DFT results

| compound | symmetry | system | functional | remark | result | measured |
|---|---|---|---|---|---|---|
| Zr3O3N2 | Cmcm | (110) surface | r²SCAN | - | IP 5.55 eV | - |
| W3C2 | P63/mmc | - | r²SCAN | - | V/N 11.7 Å³ per atom | - |
| CuAl2O4H | R-3m | (0001) surface | r²SCAN+U | - | IP 4.31 eV | - |
| GaAl3Te5 | R32 | - | r²SCAN | - | clamped-ion permittivity ε∞ computed with the r2SCAN functional 8.65 | - |
| Mo2OsIrN | Pmma | - | r²SCAN | - | formation energy -0.35 eV/atom | - |
| SrLaPt6P2 | P4mm | - | r²SCAN | - | bulk modulus B 150 GPa | - |
| CaWN2 | P21/m | - | r²SCAN | - | net magnetization 0.00 μB per atom | - |
| LiTa3N4 | Pm-3m | - | r²SCAN | - | formation energy -1.22 eV/atom | - |
| NdAl3C3 | R3m | (10-17) surface | r²SCAN+rVV10 | may be polar | surface energy σ 1.81 J/m^2 | - |
| ScP | F-43m | - | G0W0 from r²SCAN | - | calculated G₀W₀ gap 2.60 eV | ScP (Fm-3m): band gap 1.1 eV (p to d gap) |
| Na2SnO3 | Cmcm | - | r²SCAN | - | net magnetization 0.00 μB per atom | - |
| ScTi3Ni12 | Im-3m | - | r²SCAN | - | V/N 11.6 Å³ per atom | - |
| Cu5Sn4 | Pmm2 | - | r²SCAN | - | net magnetization 0.00 μB per atom | - |
| CdTe | Pa-3 | - | r²SCAN+rVV10 | - | V/N 31.4 Å³ per atom | CdTe (F-43m): volume 34.01 Å³/atom (diffraction) |
| YZrNi2 | Pmn21 | (012) surface, spin polarization neglected | r²SCAN | - | surface energy σ 1.56 J/m^2 | - |
| Na7Pr16CuGeRu7O48 | P-1 | - | HSE06 | 4f moments left out; the magnetic order is undecided | largest atom-resolved magnetic moment 1.65 Bohr magnetons; magnetization 0.02 T; FM stabilisation energy against the most favourable competing order -4 meV per magnetic atom | - |
| Ca3Mg5F16 | P2/c | (41-1) surface | r²SCAN+rVV10 | - | surface energy σ 0.78 J/m^2 | - |
| Ca3(BO3)2 | R-3c | gap: HSE06, wavelength: 589, thickness: 500 | r²SCAN | - | calculated EP at the smallest direct gap 0.01 eV | - |
| Sr2P | R-3m | - | r²SCAN | the magnetic order is undecided | net magnetization 0.26 μB per atom | - |
| AgZn8Sb16F63 | Cm | - | rev-vdW-DF2 | - | formation energy -2.31 eV/atom | - |
| diamond-cubic Ge | - | - | r²SCAN+rVV10 | - | equilibrium crystal shape (ECS) elongation 1; Wulff shape flatness 1; ⟨γ⟩_Wulff 1.29 J/m^2; formation energy of a 5-nanometer particle 0.222 eV/atom; sphericity (Wulff construction) 0.98 | surface energy 1.06 J/m² ({111} implied) |
| Sn2Te5 | C2/m | - | G0W0 from r²SCAN (with r²SCAN's spin-orbit coupling added) | - | calculated G0W0+SOC direct band gap 0.82 eV; lowest direct bandgap relative to the fundamental bandgap (one-shot GW with spin-orbit interaction) 0.41 eV | - |
| ordered Hf0.5Ti0.5W2 | F-43m | (110) surface | r²SCAN | - | surface energy σ 3.24 J/m^2 | - |
| MgSnO2(OH)2 | Pm | - | r²SCAN+rVV10 | - | formation energy -1.87 eV/atom | - |
| ordered ZnSnSb1.5As0.5 | C2 | - | r²SCAN+rVV10 | - | net magnetization 0.00 μB per atom | - |
| TaFeRuAl | F-43m | (110) surface, no spin | r²SCAN | - | surface energy σ 3.05 J/m^2 | - |
| AlPaO4 | I41/amd | - | HSE06 | - | calculated min. direct gap 4.66 eV | - |
| BiMg2O3(OH)3 | Cm | - | r²SCAN+rVV10 | - | formation energy -1.71 eV/atom | - |
| HfTi2TaVC5 | Cm | - | r²SCAN | - | formation energy -0.83 eV/atom | - |
| W3BC | Cmcm | - | r²SCAN | - | net magnetization 0.00 μB per atom | - |
| CaLaGe3 | Cmcm | - | GGA-PBEsol | - | bulk modulus B 61 GPa | - |
| Zr3NbC4 | R-3m | neutral C vacancy, at the C-rich extreme | r²SCAN | - | ΔEf 0.52 eV | - |